Simulation summary

compound	symmetry	case	lab value	functional	remark	net magnetic moment [μB per atom]
ThCo2Sn2	P4/nmm	spins alternating (100) planes	-	r²SCAN	-	0.00
Mg4Ir10CoNiB4	P4/m	-3.6% equibiaxial strain in (001)	-	LDA	-	0.08
RhCo	R-3m	under an applied pressure of 12 GPa	-	PBEsol	-	0.88
MnTiO3	R3c	under an applied pressure of 2 GPa	-	TPSS	-	0.00
Ti3Ru5	Im-3m	-	-	LDA	-	0.15
CaRuO2Te	P4/mmm	-	-	PBEsol	doubtful	0.00
Cu2V2O7	C2/m	-	-	LDA+U	doubtful	0.18
SrTa2V2O11	R-3m	-	-	r²SCAN	-	0.00
Ni	Fm-3m	-	saturation moment per atom = 0.6 μB (fcc)	PBE	-	0.67
CdMn3Te4	R3m	(0001) plane strained biaxially by +2.4%, remaining dimensions unchanged	-	PBE	-	1.88
MnCrAl2	Fm-3m	fixed MnCrGa2 cell	-	PBE	-	1.09
CrBr3	R-3	-	saturation moment per atom = 0.75 μB (extrapolated to 0 K)	rev-vdW-DF2	-	0.75
TiV3O8	P2/m	under an applied pressure of 10 GPa	-	LDA	-	0.23
fcc Co	-	-	saturation moment per atom = 1.7 μB (close-packed cubic)	r²SCAN	-	1.86
L10 FePt	P4/mmm	+1.6% biaxial strain in the (001) plane, other dimensions held	unstrained FePt (P4/mmm): net moment = 1.7 μB/atom	LDA	-	1.63
GdCo2Si2	I4/mmm	-1.2% uniaxial strain along [001]	-	PBE	-	1.43
KLi4VO5	P-1	-	-	r²SCAN	-	0.00
K3MnTi7O17	Cm	-	-	PBE+U	-	0.14
MnCoNiPb	F-43m	on the lattice of MnCoNiSn	-	PBE	-	1.24
B2 MnZn	-	-	-	SCAN	-	0.00
cubic SrVO3	Pm-3m	-0.5% equibiaxial strain in (110)	-	PBE	doubtful	0.07
Co2HfWO8	Amm2	-	-	HSE06	not the ground state	0.67
Co2WReO8	P2	-	-	PBE+U	doubtful	0.42
cubic perovskite BaRuO3	Pm-3m	at 2 GPa	BaRuO3 (3C cubic perovskite, Pm-3m) at ambient pressure: saturation moment per atom = 0.16 μB	optB86b-vdW	doubtful	0.24
MnFe2Ni3	P4/mmm	-	-	r²SCAN+rVV10	-	1.75
Fe3Co2Ni3	P-4m2	-	-	r²SCAN	-	1.72
K3MnB2O6	Pnnm	-	-	PBE+U	-	0.33
Ru2PtNi	P4/mmm	on the lattice of Fe2PtNi	-	LDA	-	0.00
TiSi2	Fm-3m	-	-	PBE	-	0.02
Rb2MnSe2	Ibam	(100) plane strained biaxially by +2.4%, remaining dimensions unchanged	-	AM05	-	1.00
GdYN2	P-6m2	at 5 GPa	-	revPBE	-	1.75
Co2NiZn	P4/mmm	-	-	PBEsol	-	0.87